{"compound": "LuPaRh₂", "space_group": "P2₁/m, #11", "method": "DFT (r2SCAN)", "calculated energy gap [eV]": 0.0}
{"compound": "MgTi₂VPd₂", "space_group": "P4/mmm, #123", "method": "DFT (r2SCAN)", "total magnetic moment per atom [Bohr magnetons per atom]": 0.0}
{"compound": "TaIrSi", "space_group": "P6̄2m, #189", "method": "DFT (r2SCAN)", "atomic volume [Å³/atom]": 15, "measured": "TaIrSi (Pnma): volume = 14.64 Å³/atom (diffraction)"}
{"compound": "BaPt2O4", "space_group": "P-1", "method": "DFT (r2SCAN)", "atomic volume [Å³/atom]": 14}
{"compound": "potassium dicyanamide (KC₂N₃)", "space_group": "Cm, #8", "method": "DFT (r2SCAN)", "mass per unit volume [g/cm3]": 2.17, "cohesive energy [eV atom⁻¹]": 5.32}
{"compound": "ScRuPtAl", "space_group": "F4̄3m, #216", "method": "DFT (r2SCAN)", "atomic volume [Å³/atom]": 15}
{"compound": "Mn5O8", "space_group": "R-3m", "method": "PBE+U", "calculated lowest direct bandgap [eV]": 0.50}
{"compound": "Zr3B2S2", "space_group": "P-6m2", "method": "DFT (r2SCAN)", "enthalpy of formation [eV atom⁻¹]": -1.5}
{"compound": "Fe₃AuB₂", "space_group": "P6/mmm, #191", "method": "DFT (r2SCAN)", "mass per unit volume [g/cm3]": 9.81, "formation energy ΔEcp relative to the most competing phases [meV atom⁻¹]": 295, "cohesive energy [eV atom⁻¹]": 4.88, "DOS at the Fermi level [per eV per atom]": 0.72}
{"compound": "La₂GaGe₂", "space_group": "Immm, #71", "method": "DFT (r2SCAN)", "enthalpy of formation [eV atom⁻¹]": -0.8}
{"compound": "Rb₃CoCl₅", "space_group": "I4/mcm, #140", "method": "r2SCAN+U", "calculated lowest direct bandgap [eV]": 3.55}
{"compound": "SrCa₂Zn₃Pb₃", "space_group": "P3m1, #156", "method": "DFT (r2SCAN)", "compression modulus [GPa]": 38}
{"compound": "Mn₅Fe₂S₈", "space_group": "P4̄, #81", "method": "r2SCAN+rVV10", "exchange splitting of the conduction band minimum [eV]": 0.82}
{"compound": "ilmenite-type zinc metagermanate", "space_group": "R3̄, #148", "method": "DFT (r2SCAN)", "atomic volume [Å³/atom]": 10}
{"compound": "Mn₂RhAu₂", "space_group": "I4/mmm, #139", "method": "DFT (r2SCAN)", "max. atomic moment [μ_B]": 4.04, "magnetization [T]": 0.00, "magnitude of the spin polarization at the Fermi level [%]": 0.0, "magnetic energy difference ΔE = E_other − EFM (lowest-energy other order) [meV per magnetic atom]": -9}
{"compound": "ErBrF₂", "space_group": "P4₂/mnm, #136", "method": "hybrid DFT (HSE06)", "remark": "4f levels left out", "calculated energy gap [eV]": 5.9}